Task: estimate the PBE result for VNb2Ti3N6 (space group Amm2) (biaxial ε∥ = -1.5%, (001) plane).
Answer: mean atomic volume 9.6 Å^3/atom

Task: estimate the r2SCAN result for AgBiO2 (space group P4mm) (at 6 GPa).
Answer: mean atomic volume 14.1 Å^3/atom

Q: What does PET-MAD-S 1.6 (machine-learned potential) give for GaAuS2 (space group P3m1)?
A: The mean atomic volume is 21.4 Å^3/atom.

In the lab, PtSb2 (Pa-3) shows a volume of 22.28 Å³/atom (diffraction).
Q: What does SevenNet-l3i5 (machine-learned potential) give for pyrite-type PtSb2 (space group Pa-3)?
A: The mean atomic volume is 23.4 Å^3/atom.

In the lab, InAs (F-43m) shows a volume of 27.79 Å³/atom (diffraction).
Task: estimate the r2SCAN+D3(BJ) result for wurtzite indium(III) arsenide (space group P63mc).
Answer: mean atomic volume 28.1 Å^3/atom

Q: What does SevenNet-l3i5 (machine-learned potential) give for Cu3AuMg2 (space group R-3m) (biaxial ε∥ = +1.5%, (0001) plane)?
A: The mean atomic volume is 15.8 Å^3/atom.

Task: estimate the MACE-MPA-0 (machine-learned potential) result for Nb3HfO8 (space group Immm).
Answer: mean atomic volume 12.4 Å^3/atom

Task: estimate the rSCAN result for NbTiN2 (space group C2/m) (uniaxial strain ε = +1.5% along [010]).
Answer: mean atomic volume 10.3 Å^3/atom